Simulation summary

1. monoclinic La6AsP3Se2 in C2/m: r2SCAN+rVV10 second-order elastic constant C46 -10.4 GPa
2. orthorhombic Zn5Ni4La2 in Fmmm: DFT (r2SCAN) second-order elastic constant C44 51.6 GPa, second-order elastic constant C55 49.7 GPa, second-order elastic constant C66 36.6 GPa
3. tetragonal Nb2Sr3O7 in I4/mmm: DFT (r2SCAN) second-order elastic constant C11 322 GPa, second-order elastic constant C12 73.8 GPa, second-order elastic constant C13 89.0 GPa, second-order elastic constant C33 275 GPa, second-order elastic constant C44 62.7 GPa, second-order elastic constant C66 57.6 GPa
4. triclinic V2NbO6 in P1: r2SCAN+U second-order elastic constant C44 91.0 GPa, second-order elastic constant C55 79.5 GPa, second-order elastic constant C66 48.7 GPa, second-order elastic constant C14 11.3 GPa, second-order elastic constant C15 14.1 GPa, second-order elastic constant C16 -2.1 GPa
5. hexagonal Pt8CaBaB2 in P6/mmm: DFT (r2SCAN) second-order elastic constant C11 220 GPa, second-order elastic constant C12 145 GPa, second-order elastic constant C13 128 GPa, second-order elastic constant C33 307 GPa, second-order elastic constant C44 54.2 GPa
6. trigonal Zr2YN3 in P-3m1: DFT (r2SCAN) second-order elastic constant C11 430 GPa, second-order elastic constant C12 120 GPa, second-order elastic constant C13 138 GPa, second-order elastic constant C33 427 GPa, second-order elastic constant C44 171 GPa, second-order elastic constant C14 22.7 GPa
7. orthorhombic AlLiS3O6Cl4 in Pnma: r2SCAN+rVV10 second-order elastic constant C44 5.3 GPa, second-order elastic constant C55 8.3 GPa, second-order elastic constant C66 1.5 GPa
8. ZnSc5Se4 in I4/m: DFT (r2SCAN) second-order elastic constant C11 165 GPa, second-order elastic constant C12 43.4 GPa, second-order elastic constant C13 28.3 GPa, second-order elastic constant C33 198 GPa, second-order elastic constant C44 38.7 GPa, second-order elastic constant C66 48.9 GPa
9. monoclinic C5H8AgBrN2 in C2/c: r2SCAN+rVV10 second-order elastic constant C44 5.0 GPa, second-order elastic constant C55 4.1 GPa, second-order elastic constant C66 6.7 GPa, second-order elastic constant C15 2.4 GPa, second-order elastic constant C25 -0.8 GPa, second-order elastic constant C35 0.3 GPa
10. GdCuIn in P-62m: DFT (r2SCAN) second-order elastic constant C11 135 GPa, second-order elastic constant C12 42.5 GPa, second-order elastic constant C13 65.1 GPa, second-order elastic constant C33 107 GPa, second-order elastic constant C44 59.9 GPa
11. monoclinic SnY2Se4 in C2/m: r2SCAN+rVV10 second-order elastic constant C44 23.3 GPa, second-order elastic constant C55 23.2 GPa, second-order elastic constant C66 21.8 GPa, second-order elastic constant C15 -0.6 GPa, second-order elastic constant C25 -1.6 GPa, second-order elastic constant C35 1.1 GPa
12. monoclinic Sn2RhMg2 in C2/m: DFT (r2SCAN) second-order elastic constant C44 12.5 GPa, second-order elastic constant C55 31.3 GPa, second-order elastic constant C66 22.7 GPa, second-order elastic constant C15 -0.3 GPa, second-order elastic constant C25 6.2 GPa, second-order elastic constant C35 -6.7 GPa
13. orthorhombic CrZnMg14O16 in Pmmm: r2SCAN+U second-order elastic constant C44 141 GPa, second-order elastic constant C55 139 GPa, second-order elastic constant C66 148 GPa
14. tetragonal Al5ZnCo4 in P4/mmm: DFT (r2SCAN) second-order elastic constant C11 242 GPa, second-order elastic constant C12 114 GPa, second-order elastic constant C13 111 GPa, second-order elastic constant C33 222 GPa, second-order elastic constant C44 129 GPa, second-order elastic constant C66 139 GPa
15. tetragonal zinc thioaluminate in I-4: DFT (r2SCAN) second-order elastic constant C11 74.8 GPa, second-order elastic constant C12 36.0 GPa, second-order elastic constant C13 41.1 GPa, second-order elastic constant C33 81.2 GPa, second-order elastic constant C44 45.2 GPa, second-order elastic constant C66 43.9 GPa
16. triclinic IrLa3Ca in P-1: DFT (r2SCAN) second-order elastic constant C11 32.7 GPa, second-order elastic constant C12 11.0 GPa, second-order elastic constant C13 12.3 GPa, second-order elastic constant C22 44.4 GPa, second-order elastic constant C23 12.5 GPa, second-order elastic constant C33 37.7 GPa
17. trigonal HfSrTeO6 in P-31c: DFT (r2SCAN) second-order elastic constant C11 228 GPa, second-order elastic constant C12 113 GPa, second-order elastic constant C13 53.3 GPa, second-order elastic constant C33 95.8 GPa, second-order elastic constant C44 40.7 GPa, second-order elastic constant C15 14.4 GPa
18. orthorhombic W3NbTa2 in Cmmm: DFT (r2SCAN) second-order elastic constant C44 62.0 GPa, second-order elastic constant C55 61.5 GPa, second-order elastic constant C66 93.2 GPa
19. rhombohedral cuprous ferrite: r2SCAN+U second-order elastic constant C11 221 GPa, second-order elastic constant C12 82.8 GPa, second-order elastic constant C13 120 GPa, second-order elastic constant C33 465 GPa, second-order elastic constant C44 25.1 GPa, second-order elastic constant C14 -0.4 GPa [experiment: C12 110 GPa (100 K, ultrasonic sound velocity)]
20. Bi2Sb3 in Cm: r2SCAN+rVV10 second-order elastic constant C44 25.2 GPa, second-order elastic constant C55 24.9 GPa, second-order elastic constant C66 33.0 GPa, second-order elastic constant C15 16.4 GPa, second-order elastic constant C25 -15.7 GPa, second-order elastic constant C35 0.2 GPa
21. orthorhombic Ga4IrRhY2 in Amm2: DFT (r2SCAN) second-order elastic constant C11 128 GPa, second-order elastic constant C12 115 GPa, second-order elastic constant C13 62.9 GPa, second-order elastic constant C22 204 GPa, second-order elastic constant C23 90.3 GPa, second-order elastic constant C33 149 GPa
22. Sc2(SeO4)3 in P21/c: DFT (r2SCAN) second-order elastic constant C44 23.9 GPa, second-order elastic constant C55 26.3 GPa, second-order elastic constant C66 40.3 GPa, second-order elastic constant C15 5.2 GPa, second-order elastic constant C25 4.3 GPa, second-order elastic constant C35 5.7 GPa
23. monoclinic V2NaKO6 in C2/c: DFT (r2SCAN) second-order elastic constant C44 16.7 GPa, second-order elastic constant C55 19.3 GPa, second-order elastic constant C66 28.0 GPa, second-order elastic constant C15 0.1 GPa, second-order elastic constant C25 -2.3 GPa, second-order elastic constant C35 7.0 GPa
24. cubic InAgPtPd in F-43m: DFT (r2SCAN) (remark: elastically unstable) second-order elastic constant C11 136 GPa, second-order elastic constant C12 164 GPa, second-order elastic constant C44 76.4 GPa